DFT results

According to GGA-PBEsol, ClP2SrTa (space group Ima2) has a maximum first-shell Sr–neighbour separation r_max of 3.663 Å.
According to PET-OMat-S (machine-learned potential), N3NbTa2 (space group Pmc21) ((100) plane strained biaxially by +1.5%) has a volume of 11.9 Å³/atom.
When BN (hexagonal (layered), P63/mmc) is measured, the smallest direct gap is 6.42 eV (film, 300 K, photocurrent excitation spectroscopy). According to HSE, h-BN (pressurized to 3 GPa) has a calculated min. direct gap of 4.544 eV.
According to PBE+D3(BJ), an atomically thin sheet of Al2SSe (remark: doubtful: it includes the strain energy of another functional's geometry) has an E_form of -0.73 eV/atom.
According to DFT-LDA, Ga2In2SeTe3 (space group Fmm2) has a cell parameter a of 6.494 Å, a b lattice parameter of 11.36 Å, a length of lattice vector c of 11.48 Å, a ρ_calc of 6.517 g/cc, a mean nearest-neighbor separation of 2.711 Å and a shortest Ga nearest-neighbour distance of 2.434 Å.
According to GGA-PBE, CdS2Zn (space group P3m1) has an electron effective mass m* of 0.14 m_0.
According to SevenNet-l3i5 (machine-learned potential), CuF2Na (space group P4/mmm) has a volume of 12.1 Å³/atom.
According to PBE0@PBE, GeC (space group R-3m) has a calculated band-gap energy of 1.68 eV.
According to PBE+SOC, cubic CsI3Sn (space group Pm-3m) has a compression modulus of 15 GPa.
At the vdW-DF-cx level, HfV (space group Cmmm) (same cell size and shape as TaV) shows a magnetic moment of 0.00 μ_B/atom.
According to revPBE, CrN2W (space group P-6m2) has a magnetic moment of 0.33 μ_B/atom.
According to DFT-LDA, Ga2SSe (space group P3m1) (pressurized to 4.5 GPa) has an electron effective mass m* of 0.32 m_0.
At the GGA-PBEsol level, Al5BiP4 (space group I-4) (remark: doubtful) shows an electron effective mass m* of 0.32 m_0.
In the lab, unstrained CuNi2Sn (Fm-3m) shows a volume of 13.05 Å³/atom (diffraction). At the r²SCAN level, CuNi2Sn (space group P3m1) ((0001) plane strained biaxially by -4.5%) shows a volume of 12.4 Å³/atom.
According to GFN1-xTB (tight binding), C3GeSi3Sn (space group P3m1) (under biaxial strain of +1.5% in the (10-10) plane, other dimensions fixed) has a DOS within ~0.2 eV of E_F of 0.129 states/eV per atom, a strain-induced change in total energy of 6.658 meV atom⁻¹ and a ⟨σ_∥⟩ (tension positive) of 4.922 GPa.
According to GFN1-xTB (tight binding), GeSi6Sn (space group R3m) has a compression modulus of 82 GPa.